We ran PBEsol on hexagonal Na3P [P63/mmc] (on the lattice of Na3As) and found that its calculated minimum direct band gap is 0.257 eV.
We ran GW (G0W0@PBE) on TlI (thallium iodide) [#216] and found that its calculated minimum direct band gap is 4.439 eV. In experiments on TlI (Cmcm), the band gap is 2.8 eV.
When HfZrGeSnO8 [#82] is calculated with RPBE, the calculated minimum direct band gap is 3.219 eV.
We ran HSEsol on SMoO6 [#127] and found that its calculated minimum direct band gap is 0.801 eV.
We ran LDA on LaYO3 [R-3c] (at 2 GPa) and found that its calculated minimum direct band gap is 4.282 eV.
When ilmenite CdSnO3 [R-3] is calculated with HSE06@PBE, the calculated minimum direct band gap is 2.817 eV. As measured, it has a band gap of 3.07 eV (ilmenite).
When h-BN [P63/mmc] (-1.2% biaxial strain in the (0001) plane) is calculated with PBE0@PBE, the calculated minimum direct band gap is 5.663 eV. In the lab, BN (hexagonal (layered), P63/mmc) shows a smallest direct gap of 6.42 eV (film, 300 K, photocurrent excitation spectroscopy).
We ran HSE06 on Ru4GeSi3 [R3] (+1.5% biaxial strain in the (0001) plane) (remark: doubtful) and found that its calculated minimum direct band gap is 0.721 eV.